{"compound": "MgGe6", "space_group": "Cmcm", "method": "GFN1-xTB (tight binding)", "remark": "doubtful: it relaxed to a cell whose proportions differ from the given one's by over 8%", "volume per atom [Å^3/atom]": 22.7}
{"compound": "Ba₂LuO₆W", "space_group": "P4/mmm, tetragonal", "method": "GGA-PBEsol", "elastic tensor component C33 [GPa]": 305.0, "elastic tensor component C44 [GPa]": 68.08, "νH": 0.260, "polycrystalline longitudinal sound velocity [km/s]": 5.617, "aggregate shear-wave velocity VS [km/s]": 3.200, "θD from elastic constants [K]": 435.9}
{"compound": "CdV2O6", "space_group": "Amm2", "method": "GGA-PBEsol", "remark": "doubtful", "hole conductivity effective mass (directional harmonic mean) [m_0]": 1.925}
{"compound": "Ti3Au3Zn3Al2Ga", "space_group": "P-1", "method": "GGA-PBEsol", "ΔEf [eV/atom]": -0.41}
{"compound": "KAuSe2O8", "space_group": "P-1", "method": "r²SCAN", "calculated electronic band gap [eV]": 2.52}
{"compound": "Ti2VPtN", "space_group": "P4/mmm", "method": "PET-OMAD-S (machine-learned potential)", "ΔEf [eV/atom]": -1.18}
{"compound": "Se₂Te₄Zr₃", "space_group": "P3̄m1, trigonal", "system": "biaxially strained by -1.5% in the (0001) plane", "method": "r²SCAN+D3(BJ)", "volume per atom [Å^3/atom]": 28.3}
{"compound": "CuFS", "space_group": "C2/m, monoclinic", "method": "HSE06+D3(BJ)", "DOS within ~0.2 eV of EF [states/eV per atom]": 0.269}
{"compound": "SnGeSe4", "space_group": "C2/m", "method": "rev-vdW-DF2", "reflectance (589 nm) [%]": 36.18, "index of refraction n for 589 nm light": 3.705, "k at 589 nm": 1.042, "index of refraction n for 193 nm light": 0.985, "k at 193 nm": 2.373}
{"compound": "Fe₃Ni₄Pt", "space_group": "C2/m, monoclinic", "system": "under biaxial strain of -4.5% in the (010) plane, other dimensions fixed", "method": "r²SCAN", "DOS within ~0.2 eV of EF [states/eV per atom]": 0.500, "near-EF spin polarization [%]": -46.95, "largest local magnetic moment (spin contribution) [μ_B]": 2.916}
{"compound": "CH6BF4N3", "space_group": "R3m", "method": "HSE06+D3", "remark": "doubtful: the pseudopotential, basis or grid may have caused an error", "a-axis length [angstrom]": 7.372, "lattice parameter c [angstrom]": 8.559, "density [g cm⁻³]": 1.816, "expt.": "a = 7.452, c = 9.105 Å (diffraction)"}
{"compound": "Fe₁₂GaGe₃", "space_group": "Imm2, orthorhombic", "system": "ferromagnetic configuration", "method": "SOGGA", "magnetic moment per atom [μB/atom]": 1.55}
{"compound": "Mg₂MoO₄", "space_group": "C2/c, monoclinic", "method": "GGA-PBEsol", "largest local magnetic moment (spin contribution) [μ_B]": 1.559}
{"compound": "SnTiCl6", "space_group": "Fm-3m", "method": "optB86b-vdW", "volume per atom [Å^3/atom]": 33.6}
{"compound": "GeO₆Si₂", "space_group": "C222, orthorhombic", "system": "biaxially strained by +1.6% in the (001) plane", "method": "r²SCAN", "a-axis length [angstrom]": 5.201, "b-axis lattice constant [angstrom]": 9.170, "lattice parameter c [angstrom]": 5.544, "density [g cm⁻³]": 2.824, "average nearest-neighbor distance [angstrom]": 1.627, "minimum first-shell distance around Si [angstrom]": 1.612}
{"compound": "S₂Se₂SnZr", "space_group": "P4̄, tetragonal", "system": "biaxially strained by +1.6% in the (110) plane", "method": "HSE06@PBE", "calculated electronic band gap [eV]": 2.04}
{"compound": "S₄Se₄SiSn₃", "space_group": "P2/m, monoclinic", "system": "under biaxial strain of +1.5% in the (100) plane, other dimensions fixed", "method": "PET-OMAD-S+D3(BJ) (machine-learned potential)", "remark": "doubtful: it relaxed to a cell whose proportions differ from the given one's by over 8%", "E_strained − E_unstrained [meV per atom]": 4.818, "mean in-plane stress (negative in compression) [GPa]": 2.325}
{"compound": "MgSe₂Te₄Zn₅", "space_group": "P3m1, trigonal", "system": "keeping the MgCd₅Se₂Te₄ lattice", "method": "GGA-PBEsol", "B0 [GPa]": 21}
{"compound": "Y4Co3Zn", "space_group": "Pmm2", "system": "+1% biaxial strain in the (010) plane", "method": "GGA-PBEsol", "a-axis length [angstrom]": 4.003, "b-axis lattice constant [angstrom]": 3.923, "lattice parameter c [angstrom]": 10.36, "density [g cm⁻³]": 6.101, "average nearest-neighbor distance [angstrom]": 2.593, "minimum first-shell distance around Y [angstrom]": 2.790}
{"compound": "TiZnCd2In3", "space_group": "C2/m", "method": "GGA-PBEsol", "remark": "without LO-TO splitting", "highest-frequency Γ mode without LO–TO splitting [cm⁻¹]": 223}
{"compound": "Al₂DyIr", "space_group": "Cmcm, orthorhombic", "system": "keeping the DyNiAl₂ lattice", "method": "HSE", "DOS within ~0.2 eV of EF [states/eV per atom]": 0.432, "near-EF spin polarization [%]": -1.16, "largest local magnetic moment (spin contribution) [μ_B]": 5.108}
{"compound": "AgCr4MnSe8", "space_group": "F-43m", "system": "-2.4% biaxial strain in the (001) plane, other dimensions held", "method": "GGA-PBEsol", "average nearest-neighbor distance [angstrom]": 2.428, "minimum first-shell distance around Ag [angstrom]": 2.465, "maximum distance from Ag to its first-shell neighbors [angstrom]": 2.465}
{"compound": "FNa₂S₂V", "space_group": "C2/m, monoclinic", "system": "P = 16 GPa", "method": "HSE", "remark": "doubtful: it relaxed to a cell whose proportions differ from the given one's by over 8%", "magnetic moment per atom [μB/atom]": 0.00}
{"compound": "Ti3Pb", "space_group": "Cmcm", "method": "r²SCAN", "volume per atom [Å^3/atom]": 18.4}